First-principles data

r²SCAN+rVV10 gives rhombohedral Ba₅K₂F₁₂ (R3̄m) an atomic volume of 20.1 Å³ per atom.
r2SCAN gives trigonal Cd₂Zr₃B₄ (P3̄m1) an atomic volume of 14.2 Å³ per atom.
r2SCAN predicts that Mo2P (Pnma) has an atomic volume of 14.8 Å³ per atom.
r2SCAN gives Ba6Ge14Si9TeO54 (P3) an atomic volume of 13.8 Å³ per atom.
r2SCAN predicts that KY4Ge5 (Cmcm) has an atomic volume of 24.3 Å³ per atom.
r2SCAN gives tetragonal ZrSiTe (P4/nmm) an atomic volume of 23.3 Å³ per atom. When it is measured, the volume is 21.66 Å³/atom (295 K, diffraction).
r²SCAN+rVV10 predicts that monoclinic In₂Sc₄CaS₈ (Pm) has an atomic volume of 22.7 Å³ per atom.
r²SCAN+rVV10 predicts that CaHf2SnS6 (P21/m) has an atomic volume of 22.4 Å³ per atom.
r²SCAN+rVV10 gives Ba4SiTeSe (I212121) an atomic volume of 37.1 Å³ per atom.
r2SCAN predicts that monoclinic HfZn₇PO₄N₅ (Cc) has an atomic volume of 11.8 Å³ per atom.
r2SCAN predicts that cubic GaCuSr (P2₁3) has an atomic volume of 23.6 Å³ per atom.
PBEsol gives tetragonal SnIr₃Sc₄ (P4/mmm) an atomic volume of 17.5 Å³ per atom.
r2SCAN gives triclinic V₂Ca₃H₄Si₂O₈ (P1̄) an atomic volume of 11.7 Å³ per atom.
r²SCAN+rVV10 gives Ag2SnTeSe2 (Cmc21) (no spin) an atomic volume of 29.2 Å³ per atom.
r²SCAN+rVV10 predicts that trigonal In₄SeS₃ (P3m1) has an atomic volume of 27.2 Å³ per atom.
r2SCAN gives tetragonal W₂Ta₈Th₅Ba₁₀N₃₀ (I4/m) an atomic volume of 16.1 Å³ per atom.
r2SCAN gives tetragonal Sr₅Ge₃H (I4/mcm) an atomic volume of 28.8 Å³ per atom.
r²SCAN+U predicts that orthorhombic Al₂NiGeO₆ (Pna2₁) has an atomic volume of 9.5 Å³ per atom.
r2SCAN predicts that hexagonal TaHf₂Mg₂Na (P6̄m2) has an atomic volume of 22.7 Å³ per atom.
r2SCAN predicts that NiPd4InAs (P4/mmm) has an atomic volume of 15.6 Å³ per atom.
r²SCAN+rVV10 gives triclinic LaSr₁₂Ba₄AsS₁₆ (P1̄) an atomic volume of 28.7 Å³ per atom.
r²SCAN+rVV10 gives NiPdBe (P4/nmm) an atomic volume of 10.8 Å³ per atom.
r2SCAN gives rhombohedral Zr₆La₇BaN₁₄ (R3̄) an atomic volume of 15.3 Å³ per atom.
r2SCAN predicts that cubic ZnCa₃O (Pm3̄m) has an atomic volume of 22.2 Å³ per atom.